Simulation summary

HSE06 hybrid DFT predicts that ScAgO2 in #194 (under biaxial strain of +1% in the (0001) plane) has a theoretical electronic band gap of 3.45 eV. Experiment gives unstrained ScAgO2 (R-3m) an optical gap of 3.8 eV (powder, diffuse reflectance).

HSE06 hybrid DFT predicts that HfTi2V6Mn3 in Immm has a theoretical electronic band gap of 0.00 eV.

HSE06 hybrid DFT predicts that KAu2PSe4 in #23 has a theoretical electronic band gap of 2.09 eV.

DFT-LDA predicts that MgGeP2O8 in #12 has a theoretical electronic band gap of 3.49 eV.

HSE06 hybrid DFT predicts that SnPbGeTe3 in #9 has a theoretical electronic band gap of 0.90 eV.

r2SCAN+rVV10 gives V3CoIr2 in #12 a theoretical electronic band gap of 0.00 eV.

r2SCAN meta-GGA gives Ni5SiAs in P4/mmm (+0.5% uniaxial strain along [001]) a theoretical electronic band gap of 0.00 eV.

HSE06 hybrid DFT predicts that KH2SI in Pmma has a theoretical electronic band gap of 4.88 eV.